Q: What does PBE give for a sheet of SiSeS?
A: The ionisation energy is 6.2 eV.

Q: What does HSE06 give for a 2D sheet of ZrHfS2Se2?
A: The ionisation energy is 6.4 eV.

Task: estimate the PBE result for rhombohedral CdPb3Te4(11-20) [R-3m, rhombohedral] (4.5 Å thick layer).
Answer: ionisation energy 4.5 eV

Q: What does LDA give for a 2D sheet of orthorhombic germanium(II) sulfide [Pnma, orthorhombic] (thickness of 2 layers)?
A: The ionisation energy is 5.0 eV.
In experiments on GeS (orthorhombic layered, Pnma), the ionisation energy is 5.74 eV (XPS).